Calculated properties

When rock-salt SrSe [Fm-3m] is calculated with PBEsol, the m<sub>e</sub>* is 0.37 m₀.

We ran PBE+D3(BJ) on wurtzite AlN [P6<sub>3</sub>mc] ((0001) in-plane biaxial strain of -1%) and found that its m<sub>e</sub>* is 0.31 m₀.

When tetragonal C2 Si1 Ti1 [P-4m2] is calculated with LDA (remark: doubtful: the gap is so narrow that the bands may be inverted), the m<sub>e</sub>* is 0.44 m₀.

When RbI (Fm-3m) at ambient pressure is measured, the electron mass is 0.365 mₑ (the bare band mass, the polaron's being 0.72). When B1 RbI (4 GPa) is calculated with GLLB-SC, the m<sub>e</sub>* is 0.49 m₀.

When rhombohedral N3 Na1 [R-3m] (under uniaxial strain of +1% in the [0001] direction) is calculated with LDA, the m<sub>e</sub>* is 1.36 m₀.

As measured, ZnTe (F-43m) has an electron mass of 0.13 m_e. We ran PBEsol+D3(BJ)+SOC on wurtzite ZnTe and found that its m<sub>e</sub>* is 0.08 m₀.

We ran r²SCAN on half-Heusler ZrCoAs and found that its m<sub>e</sub>* is 2.25 m₀.

Measurements on unstrained AlAs (F-43m) find an electron mass of 0.71 m_e (low temperature). We ran r²SCAN on B3 AlAs ((111) in-plane biaxial strain of -0.8%) and found that its m<sub>e</sub>* is 0.32 m₀.

When trigonal B1 Ga1 P1 Sb1 [P3m1] ((0001) in-plane biaxial strain of +3%) is calculated with PBEsol+D3(BJ), the m<sub>e</sub>* is 0.28 m₀.

We ran LDA on tetragonal Cu1 K1 Na2 O2 [I4mm] (12 GPa) (remark: doubtful) and found that its m<sub>e</sub>* is 0.86 m₀.

When rhombohedral Ge1 Mg1 N2 [R-3m] is calculated with PBEsol, the m<sub>e</sub>* is 0.39 m₀.

We ran PBEsol on tetragonal N2 Sr2 Zn1 [I4/mmm] ((001) in-plane biaxial strain of +0.75%) and found that its m<sub>e</sub>* is 0.32 m₀.

Experiment gives CdSe (F-43m) an electron mass of 0.119 m_e (film, doped, 10.5 nm, 4.2 K, cyclotron resonance). We ran PW91 on cubic CdSe [F-43m] (under uniaxial strain of -2.4% in the [001] direction) and found that its m<sub>e</sub>* is 0.05 m₀.

We ran PBEsol on cubic ordered Ta<sub>0.25</sub>Nb<sub>0.75</sub>RuSb [P-43m] and found that its m<sub>e</sub>* is 0.28 m₀.

We ran mBJ on β-cristobalite-type GeO2 [I-42d] and found that its m<sub>e</sub>* is 0.67 m₀.

We ran LDA on matlockite-type CaFCl ((001) in-plane biaxial strain of -3%) and found that its m<sub>e</sub>* is 0.64 m₀.

When cubic Bi1 Li2 Na1 [Fm-3m] is calculated with PBEsol, the m<sub>e</sub>* is 0.25 m₀.

When fluorite CeO<sub>2</sub> ((001) in-plane biaxial strain of -0.75%) is calculated with MS2 (remark: doubtful), the m<sub>e</sub>* is 3.11 m₀.

When trigonal B2 N1 P1 [P3m1] ((0001) in-plane biaxial strain of +1.5%) is calculated with PBEsol, the m<sub>e</sub>* is 0.41 m₀.

Experiment gives In0.5Ga0.5P (alloy, F-43m) an electron mass of 0.092 m_e (film, optically detected cyclotron resonance). When CuAu-type In<sub>0.5</sub>Ga<sub>0.5</sub>P ((001) in-plane biaxial strain of +2%) is calculated with AM05, the m<sub>e</sub>* is 0.08 m₀.

When rhombohedral Be1 Hg1 S2 [R3m] (under uniaxial strain of +2.4% in the [0001] direction) is calculated with LAK, the m<sub>e</sub>* is 0.18 m₀.

When SnO2 (P42/mnm) at ambient pressure is measured, the electron mass is 0.3 m_e (density-of-states). When rutile SnO2 [P42/mnm] (at 8 GPa) is calculated with GLLB-SC, the m<sub>e</sub>* is 0.26 m₀.

Measurements on ZnO (phase not stated) find an electron mass of 0.24 m_e (single crystal, bare mass, above LO phonon frequency, Faraday effect). We ran WC on B1 ZnO and found that its m<sub>e</sub>* is 0.18 m₀.

We ran RPBE+D3 on cubic Au1 Cs1 [Pm-3m] ((110) in-plane biaxial strain of +1.2%) (remark: doubtful) and found that its m<sub>e</sub>* is 0.32 m₀.

When monoclinic C3 Ca1 Mg2 N6 [C2/m] is calculated with LDA, the m<sub>e</sub>* is 0.85 m₀.

When chalcopyrite-type LiPN<sub>2</sub> (20 GPa) is calculated with PBEsol+D3, the m<sub>e</sub>* is 0.41 m₀.

We ran TASK on hexagonal As1 Li3 [P6<sub>3</sub>/mmc] and found that its m<sub>e</sub>* is 0.31 m₀.

In experiments on unstrained BP (zincblende, F-43m), the electron mass is 0.67 m_e (300 K). When wurtzite BP [P63mc] (+2.4% biaxial strain in the (11-20) plane) is calculated with SCAN (remark: doubtful), the m<sub>e</sub>* is 0.35 m₀.

When 3R-AgInO<sub>2</sub> is calculated with AM05 (remark: doubtful: the gap is so narrow that the bands may be inverted), the m<sub>e</sub>* is 0.27 m₀.

Experiment gives GaP (F-43m) an electron mass of 0.254 m_e (n-type, cyclotron mass, B along [100], pulsed-field cyclotron resonance). We ran PBEsol on zinc blende GaP [F-43m] ((001) in-plane biaxial strain of -1.2%) and found that its m<sub>e</sub>* is 0.31 m₀.

When cubic F6 Na1 Sb1 [Fm-3m] (under uniaxial strain of +3% in the [111] direction) is calculated with LDA, the m<sub>e</sub>* is 0.83 m₀.

When tetragonal ordered In<sub>0.5</sub>Ga<sub>0.25</sub>Al<sub>0.25</sub>N [P-42m] is calculated with PBEsol, the m<sub>e</sub>* is 0.11 m₀.